DFT results

Q: What does DFT (PBE) give for trigonal HgZn3O4 (P3m1, #156)?
A: The theoretical density is 7.019 g/cm³, the avg. NN distance rNN is 2.018 Å, the cell length a is 3.335 Å, the c-axis lattice parameter is 11.32 Å and the average distance from the Hg site to its 4 nearest neighbors is 2.273 Å.

Task: estimate the DFT (PBE) result for cubic NaPb2Se6I (Fm-3m, #225).
Answer: theoretical density 5.788 g/cm³, avg. NN distance rNN 2.868 Å, cell length a 10.60 Å and average distance from the Se site to the atoms in its nearest-neighbour shell 2.647 Å

Task: estimate the DFT (PBEsol) result for SrPbBiTaO6 (Cm).
Answer: theoretical density 7.838 g/cm³ and avg. NN distance rNN 2.085 Å

Q: What does DFT (PBEsol) give for La2YCu3O6 (C2/m)?
A: The theoretical density is 5.389 g/cm³, the avg. NN distance rNN is 1.940 Å, the cell length a is 6.435 Å, the lattice constant b is 11.15 Å, the c-axis lattice parameter is 6.009 Å and the ∠(a, c) of the conventional cell is 110.9 deg.

Task: estimate the DFT (PBEsol) result for orthorhombic Bi2O5 (Cmmm, #65).
Answer: theoretical density 6.973 g/cm³, avg. NN distance rNN 2.101 Å, cell length a 4.192 Å, lattice constant b 13.99 Å, c-axis lattice parameter 4.045 Å and average distance from the Bi site to its 6 nearest neighbors 2.133 Å

Task: estimate the DFT (PBE) result for tetragonal PbHgSe2 (P-4m2, #115).
Answer: theoretical density 6.570 g/cm³, avg. NN distance rNN 2.799 Å, cell length a 4.641 Å, c-axis lattice parameter 6.640 Å and average distance from the Pb site to its 4 nearest neighbors 2.975 Å

Q: What does DFT (PBE) give for CSi7 (I-42m)?
A: The theoretical density is 2.492 g/cm³, the avg. NN distance rNN is 2.105 Å, the cell length a is 5.199 Å, the c-axis lattice parameter is 10.29 Å and the average distance from the C site to its 4 nearest neighbors is 1.954 Å.

Task: estimate the DFT (PBEsol) result for hexagonal Pb2Ag2CTe (P-6m2, #187).
Answer: theoretical density 9.202 g/cm³, avg. NN distance rNN 2.694 Å, cell length a 4.379 Å, c-axis lattice parameter 8.364 Å and average distance from the Pb site to its 6 nearest neighbors 3.024 Å

Task: estimate the DFT (PBE) result for monoclinic PtPdCo2Si4 (Pm, #6).
Answer: theoretical density 8.181 g/cm³, avg. NN distance rNN 2.335 Å, cell length a 5.343 Å, lattice constant b 3.383 Å, c-axis lattice parameter 5.972 Å and ∠(a, c) of the conventional cell 90.05 deg

Q: What does DFT (PBEsol) give for cubic PdCd3 (Pm-3m, #221) (-3% uniaxial strain along [001])?
A: The theoretical density is 10.27 g/cm³, the avg. NN distance rNN is 2.919 Å, the smallest first-neighbour distance of palladium is 2.919 Å, the distance from Pd to its farthest first-shell neighbor is 2.982 Å and the avg. transverse strain εT is 1.338 %.

Q: What does DFT (PBEsol) give for beta-trisilicon tetranitride (P6_3/m, #176) (at 4 GPa, started as P63)?
A: The theoretical density is 3.227 g/cm³, the avg. NN distance rNN is 1.728 Å and the d_min(Si–any atom) is 1.725 Å.
When Si3N4 (P63/m) at ambient pressure is measured, the density is 3.2 g/cm³ (ceramic, hot-pressed, >95% Si3N4).

Task: estimate the PBE+D3(BJ) result for orthorhombic B4N3As (Imm2, #44).
Answer: theoretical density 3.063 g/cm³, avg. NN distance rNN 1.530 Å, cell length a 2.708 Å, lattice constant b 13.26 Å, c-axis lattice parameter 4.839 Å and average distance from the As site to its 3 nearest neighbors 1.778 Å

Task: estimate the DFT (PBE) result for SnGeO4 (Imm2).
Answer: theoretical density 6.330 g/cm³, avg. NN distance rNN 1.951 Å, cell length a 6.584 Å, lattice constant b 6.628 Å and c-axis lattice parameter 12.28 Å

Task: estimate the DFT (PBE) result for L10 NiFe (P4/mmm, #123) (started as P4/mmm).
Answer: theoretical density 8.426 g/cm³, avg. NN distance rNN 2.510 Å, cell length a 2.510 Å, c-axis lattice parameter 3.583 Å and d_min(Ni–any atom) 2.510 Å
As measured, NiFe (P4/mmm) has a = 2.533, c = 3.582 Å (tetrataenite, X-ray diffraction). As measured, NiFe (tetrataenite, P4/mmm) has a density of 8.275 g/cm³ (calculated from cell).

Task: estimate the DFT (PBEsol) result for thortveitite-type indium pyrosilicate.
Answer: theoretical density 4.981 g/cm³, avg. NN distance rNN 1.724 Å, cell length a 6.634 Å, lattice constant b 8.660 Å, c-axis lattice parameter 4.731 Å and ∠(a, c) of the conventional cell 102.6 deg
Experimentally, In2Si2O7 (C2/m) has a density of 5112 kg/m³ and a = 6.626, b = 8.604, c = 4.707 Å (single crystal, 300 K, single-crystal X-ray diffraction, on the paper's own axes).

Task: estimate the DFT (PBEsol) result for monoclinic In2Ga2N3Sb (Pm, #6).
Answer: theoretical density 6.736 g/cm³, avg. NN distance rNN 2.122 Å, cell length a 4.953 Å, lattice constant b 3.331 Å, c-axis lattice parameter 7.966 Å and ∠(a, c) of the conventional cell 92.01 deg